mBJ gives CsAuF2 (R-3m) (remark: doubtful) a hole effective mass (harmonic mean over directions) of 3.237 m_0.
PBE gives the Mg-Pb compound MgPb (P4/mmm, No. 123) a volume of 26 Å3/atom.
TPSS predicts that Mg2CdWTe6 (magnesium cadmium tungsten telluride) (Imm2, No. 44) (remark: doubtful: it includes the strain energy of another functional's geometry) has a ΔHf of -0.1 eV per atom.
LDA predicts that Si4GeCSn2 (Cm, No. 8) ((001) biaxial strain, ε = +1.5%) has a D(E) averaged from about 0.2 eV below to about 0.2 eV above EF of 0.091 states/eV per atom, a total energy per atom referenced to zero strain of 4.532 meV/atom and a direction-averaged in-plane stress σip (positive for tension) of 2.399 GPa.
HSE06@PBE predicts that Sr2HfGeO6 (Fm-3m, No. 225) (at p = 5 GPa) has a theoretical band gap of 6.8 eV.
PBEsol predicts that Sr2ZrTiO6 (strontium zirconium titanium oxide) (P4/mmm, No. 123) (remark: doubtful) has a hole effective mass (harmonic mean over directions) of 1.247 m_0.
LDA predicts that Zn3SSeTe (Imm2, No. 44) has a CBM effective mass of 0.11 m_0.
PET-OMAD-S (machine-learned potential) gives In3GaN3As (Amm2, No. 38) a volume of 17 Å3/atom.
PBEsol gives TaHfCN (P3m1) (on the lattice of TaNbCN) a ⟨dNN⟩ of 2.215 angstrom and an average of the 6 shortest interatomic distances from the Hf site of 2.263 angstrom.
LDA predicts that an atomically thin sheet of PbZrBr6 (lead zirconium bromide) has an electron affinity χ of 4.4 eV.
LDA predicts that CrCTe (Pmn2_1, No. 31) (ε_biax = +2% in the (010) plane, all other strains zero) has a D(E) averaged from about 0.2 eV below to about 0.2 eV above EF of 0.330 states/eV per atom, a DOS spin polarization near EF of 72.55 % and a largest single-site spin moment (m_max) of 2.612 μB.
SevenNet-0 (machine-learned potential) gives Mn3Ir2Al3 (P-6m2) (+1% uniaxial strain along [0001]) a volume of 16 Å3/atom.
TPSS predicts that B2 MnPd (remark: not the ground state) has a total magnetic moment per atom of 2.3 Bohr magnetons per atom.
PBE+D3(BJ) predicts that epsilon-InSe ((0001) biaxial strain, ε = -1.6%) (remark: without LO-TO splitting) has an ω_max(Γ) of 229 1/cm. In the lab, unstrained InSe (P-6m2) shows a highest zone-centre phonon of 226 cm⁻¹ (Raman scattering).
PBEsol predicts that ScInO3 (scandium indium oxide) (C2/m, No. 12) has a theoretical density of 5.477 g/cm^3, a ⟨dNN⟩ of 2.051 angstrom, a unit-cell parameter a of 11.98 angstrom, a unit cell dimension b of 3.213 angstrom, a c of 6.820 angstrom and a conventional-cell β of 106.3 deg.
SCAN gives anatase TiO2 (I4_1/amd, No. 141) a volume of 11 Å3/atom. In experiments on it, the volume is 11.37 Å³/atom (298 K, diffraction).
PET-OMAD-S (machine-learned potential) predicts that CdRuPSb (R3m, No. 160) has a frequency of the lowest Γ-point optical mode (negative values denote imaginary frequencies) of 19.00 1/cm.
PW91 gives wurtzite GaSb (P63mc) (-1.5% uniaxial strain along [11-20]) a total energy per atom referenced to zero strain of 1.585 meV/atom and a tension-positive uniaxial stress of -1.187 GPa.
PBE predicts that Ti5Al2C3 MAX phase has a volume of 13 Å3/atom.
r2SCAN predicts that anti-CdCl2-type Cs2O has a hole effective mass (harmonic mean over directions) of 2.428 m_0.
optB88-vdW predicts that SnNbS2Se2 (P3m1) has a volume of 24 Å3/atom.
AM05 predicts that Co3Ni3Cd2N2 (cobalt nickel cadmium nitride) (Pmmm, No. 47) has a D(E) averaged from about 0.2 eV below to about 0.2 eV above EF of 0.884 states/eV per atom, a DOS spin polarization near EF of -31.64 % and a largest single-site spin moment (m_max) of 0.915 μB.
PBE gives BaCaRu2O6 (barium calcium ruthenium oxide) (P4/mmm, No. 123) a volume of 13 Å3/atom.
PBEsol gives PdNi (P-3m1) a D(E) averaged from about 0.2 eV below to about 0.2 eV above EF of 1.962 states/eV per atom, a Fermi-surface average of vF of 2.055 10⁵ m/s, a DOS spin polarization near EF of -74.10 % and a largest single-site spin moment (m_max) of 0.786 μB.